| compound | space group | system | theory | remark | result | experiment |
|---|---|---|---|---|---|---|
| ordered Ca₀.₈Ba₀.₂Te | I4/mmm, No. 139 | - | r2SCAN+rVV10 | - | energy of formation -1.9 eV/atom | - |
| BaRh2Cu3 | P6/mmm | on the lattice of BaRh2Zn3 | r2SCAN+SOC | - | density of states within about 0.2 eV of the Fermi level 0.943 states/eV per atom | - |
| MgCdS2 | I-42d | - | r²SCAN | - | energy of formation -1.2 eV/atom | - |
| AgCdSn | I4mm, No. 107 | - | BEEF-vdW | - | energy of formation 0.0 eV/atom | - |
| ordered Mg₀.₂₅Cd₀.₇₅O | Pmmm, No. 47 | - | HSE | - | volume 12 Å³/atom | - |
| MgCd₃Hg₂Se₆ | P3m1, No. 156 | - | r²SCAN | - | volume 29 Å³/atom | - |
| FrLiHgS₂ | I-4m2, No. 119 | - | r²SCAN | - | lattice constant a 4.297 Å; lattice constant c 14.48 Å; density 6.143 g/cm³; mean distance to the nearest neighbour 2.814 Å; shortest distance from Hg to its first shell of neighbours 2.581 Å; longest distance from Hg to its first shell of neighbours 2.581 Å | - |
| ordered Cs₂PtSTe₀.₅Se₀.₅ | Cm, No. 8 | - | GGA-PBEsol | - | hole mass (harmonic mean over directions) 0.976 m_e; shear modulus (Hill average) 12.08 GPa; Young's modulus (Hill average) 31.99 GPa; highest zone-centre vibration of the computed cell 310.4 cm⁻¹; energy of mixing from Cs2PtSSe and Cs2PtSTe in the Imm2 structure 4.317 meV/atom; Poisson's ratio (Hill average) 0.324 | - |
| CaAuSb | P63mc | -2.4% uniaxial strain along [1-100] | GAM | doubtful: this method may have relaxed the cell to another structure than the given one | volume 27 Å³/atom | unstrained CaAuSb (P63/mmc): volume = 23.85 Å³/atom (diffraction) |
| La2Rh3Pt | R-3m | - | r²SCAN | - | resistivity from phonons at 300 K (in the basal plane) 42.06 μΩ cm; resistivity from phonons at 300 K (along c) 41.90 μΩ cm; electron-phonon coupling constant λ 0.428; electrons' mean free path at 300 K 4.197 nm | - |
| YRuIrGa2 | I-4m2 | - | HSE | - | energy of formation -0.7 eV/atom | - |
| CoNi₂Ga | P4/mmm, No. 123 | - | HSEsol | - | lowest optical phonon at the zone centre (negative if imaginary) 184.7 cm⁻¹ | - |
| CsTl₂BiF₆ | R3, No. 146 | - | N12 | - | volume 23 Å³/atom | - |
| LuZrSbO₆ | P312, No. 149 | - | GGA-PBEsol | - | static permittivity 18 | - |
| Be₂PN₃ | Cmc2₁, No. 36 | pressure: 5 GPa | HSE | - | theoretical smallest direct gap 6.459 eV | - |
| LaLuY₂O₆ | Pm, No. 6 | - | GGA-PBEsol | - | energy of formation -3.5 eV/atom | - |
| ordered CdSnP₁.₅Sb₀.₅ | C2, No. 5 | - | HSE | - | theoretical smallest direct gap 0.763 eV | - |
| Pt₄Ge | Cmmm, No. 65 | - | r2SCAN+SOC | - | volume 16 Å³/atom | - |
| Mg6SO3Se2 | P1 | at 6 GPa | r²SCAN | - | static permittivity 10 | - |
| Cs₃Au₂Br | P4/mmm, No. 123 | - | r²SCAN | - | theoretical band gap 2.0 eV | - |
| β-PdCu | - | - | MS-B86bl | - | density of states within about 0.2 eV of the Fermi level 1.022 states/eV per atom; mean Fermi velocity 3.085 10⁵ m/s | - |
| famatinite-type Cu₃AsSe₄ | - | [001] axis strained uniaxially by -0.8% | GGA-PBEsol | - | lowest optical phonon at the zone centre (negative if imaginary) 60.59 cm⁻¹ | - |
| TaNbW2 | P2/m | - | SevenNet-0 (machine-learned potential) | - | shear modulus (Hill average) 42.94 GPa; Young's modulus (Hill average) 121.9 GPa; Poisson's ratio (Hill average) 0.419; longitudinal speed of sound in a polycrystal 4.454 km/s; transverse speed of sound in a polycrystal 1.662 km/s; elastic Debye temperature 217.8 K | - |
| ordered CaHg₀.₅Zn₀.₅Te₂ | R3m, No. 160 | - | vdW-DF2 | - | volume 41 Å³/atom | - |
| SrHg₃Ga | I4mm, No. 107 | in the unit cell of SrZn₃Ga | GGA-PBEsol | - | theoretical band gap 0.0 eV | - |
| B-ditantalum pentoxide | - | pressure: 6 GPa | GGA-PBEsol | - | volume 11 Å³/atom | Ta2O5 (Pmmm) at ambient pressure: volume = 12.73 Å³/atom (diffraction) |
| Sc₈Si₅C | I-4, No. 82 | - | r²SCAN | - | density of states within about 0.4 eV of the Fermi level 0.416 states/eV per atom | - |
| wurtzite ZnS | P63mc | +3% shear strain between [0001] and [11-20] | GLLB-SC | - | theoretical band gap 3.7 eV | unstrained ZnS (2H, P63mc): band gap = 3.91 eV (2 K, gap at Gamma) |
| AgCoPd2As2 | P-4m2 | - | HISS | - | net moment 0.4 μB/atom | - |
| Ge4AsP3 | I4mm | - | HSE | - | lowest optical phonon at the zone centre (negative if imaginary) 78.11 cm⁻¹ | - |
| Rb₃SeO₄H | P-43m, No. 215 | - | GGA-PBEsol | - | static permittivity 6 | - |
| 1T-niobium(IV) selenide | P-3m1, No. 164 | - | vdW-DF-cx | - | density of states within about 0.2 eV of the Fermi level 0.558 states/eV per atom; mean Fermi velocity 5.035 10⁵ m/s | - |